{"compound": "orthorhombic Ta2TiC3 (tantalum titanium carbide)", "space_group": "Immm", "system": "neutral point defect H_{i}, 30-atom cell, from the pure elements", "method": "vdW-DF", "remark": "doubtful: it includes the strain energy of another functional's geometry", "energy of formation [eV]": 2.16}
{"compound": "trigonal Ga3PAsSb", "space_group": "P3m1", "system": "neutral point defect Li_{i}, 24-atom cell, from the pure elements", "method": "PET-MAD-S 1.6 (machine-learned potential)", "energy of formation [eV]": -0.22}
{"compound": "alpha-V2O5(010) surface", "space_group": "Pmmn", "system": "17.3 Å film", "method": "GGA-PBEsol", "⟨dNN⟩ [Å]": 1.691, "z_max − z_min of the slab's atomic positions [Å]": 15.92, "shortest interatomic distance [Å]": 1.578}
{"compound": "rhombohedral Sn4C3Ge(11-20) surface", "space_group": "R3m", "system": "3.8 Å film", "method": "GGA-PBE", "valence band maximum below the vacuum level [eV]": 4.81}
{"compound": "rhombohedral Zn5S2Te3", "space_group": "R3m", "method": "PET-OMat-S+D3(BJ) (machine-learned potential)", "elastic tensor component C44 [GPa]": 20.24}
{"compound": "rhombohedral Al2CS", "space_group": "R3m", "system": "point defect P_{C}, under -3.6% of biaxial strain in the (0001) plane (on the ordered crystal's own axes), 1 in 7", "method": "GGA-PBEsol", "remark": "doubtful: it includes the strain energy of another functional's geometry", "ΔE_sub [eV]": -0.12}
{"compound": "ilmenite MgTiO3(0001) surface", "system": "9.2 Å film", "method": "PBE+U", "calculated band gap Eg [eV]": 4.17, "experiment": "bulk MgTiO3 (R-3): band gap = 3.7 eV (298 K)"}
{"compound": "Li3BS3", "space_group": "Pnma", "system": "Be substituting for B, 1 in 4", "method": "HSE06 hybrid DFT", "calculated maximum bandgap in the neighbourhood of the Fermi energy [eV]": 3.337, "calculated E_LUMO − E_HOMO [eV]": 0.035, "net μ_spin per cell [Bohr magnetons]": 1, "maximum local spin moment [Bohr magnetons]": 0.192}
{"compound": "trigonal Ge7C", "space_group": "P3m1", "system": "neutral point defect V_{C}, 32-atom cell", "method": "TPSS", "DOS within ~0.4 eV of EF [states/eV per atom]": 0.169}
{"compound": "zinc-blende CdTe", "space_group": "F-43m", "system": "(110) surface, 9.1 Å film", "method": "r2SCAN meta-GGA", "surface energy per unit area [J/m^2]": 0.26}
{"compound": "Ga2TeS", "system": "ultrathin sheet", "method": "r2SCAN meta-GGA", "remark": "doubtful", "valence band maximum below the vacuum level [eV]": 5.57}
{"compound": "monoclinic TiTaSi4 (titanium tantalum silicide)", "space_group": "C2", "system": "point defect Zr_{Ti}, 1 in 5", "method": "r2SCAN meta-GGA", "DOS within ~0.4 eV of EF [states/eV per atom]": 0.379}
{"compound": "cuprite Cu2O", "system": "point defect Hg_{Cu}, 1 in 16", "method": "GGA-PBEsol", "unit cell dimension a [Å]": 4.324, "average bond length at the dopant site (2 nearest neighbors) [Å]": 2.425, "volume change per atom [%]": 3.957}
{"compound": "rhombohedral In3Ga2P2As3(11-20) surface", "space_group": "R3m", "system": "4.2 Å film", "method": "MACE-MPA-0+D3(BJ) (machine-learned potential)", "surface energy per unit area [J/m^2]": 0.63}
{"compound": "Na2PdC2", "space_group": "P-3m1", "system": "B substituting for C, 1 in 12", "method": "PBE0", "calculated E_LUMO − E_HOMO [eV]": 0.000}
{"compound": "monoclinic Bi2Sb2SeTe5", "space_group": "Pm", "system": "ultrathin sheet, 1 layer", "method": "PBE+D3(BJ)", "E_form [eV/atom]": -0.11}
{"compound": "In2PSb", "space_group": "R-3m", "system": "(11-20) surface, 7.9 Å film", "method": "MACE-MPA-0 (machine-learned potential)", "surface energy per unit area [J/m^2]": 0.31}
{"compound": "rhombohedral Al-Ir compound AlIr(11-20) surface", "space_group": "R-3m", "system": "5.6 Å film", "method": "DFT-LDA", "WF [eV]": 4.84}
{"compound": "hexagonal WMoS2Se2", "space_group": "P-6m2", "system": "neutral point defect Se_{S}, 24-atom cell", "method": "GGA-PBE", "calculated maximum bandgap in the neighbourhood of the Fermi energy [eV]": 0.888, "calculated E_LUMO − E_HOMO [eV]": 0.888, "experiment": "WMoS2Se2 (alloy, P63/mmc): optical gap = 1.74 eV (nanostructure, UV-Vis absorbance)"}
{"compound": "CdMg2ZnSe2Te2", "space_group": "Cmm2", "method": "GGA-PBE", "density [g cm⁻³]": 4.420, "⟨dNN⟩ [Å]": 2.614, "unit cell dimension a [Å]": 8.790, "lattice parameter b [Å]": 8.845, "c lattice constant [Å]": 6.181, "average distance between Zn and its 4 nearest neighbours [Å]": 2.605}
{"compound": "rhombohedral TiSiC2(11-20) surface", "space_group": "R3m", "system": "4.8 Å film", "method": "SevenNet-l3i5 (machine-learned potential)", "surface energy per unit area [J/m^2]": 1.81}
{"compound": "thortveitite-type In2Ge2O7(110) surface", "system": "5.3 Å film", "method": "HSE06@PBE", "calculated minimum vertical band gap [eV]": 3.295, "experiment": "bulk In2Ge2O7 (C2/m): band gap = 4.43 eV"}
{"compound": "BiSbSeTe2", "system": "ultrathin sheet", "method": "GGA-PBEsol", "conduction band minimum below the vacuum level [eV]": 4.48}
{"compound": "orthorhombic TiSnP2N6", "space_group": "Imm2", "method": "PET-OMat-S (machine-learned potential)", "polycrystalline shear wave velocity [km/s]": 4.328, "Debye temperature (elastic) [K]": 604.1}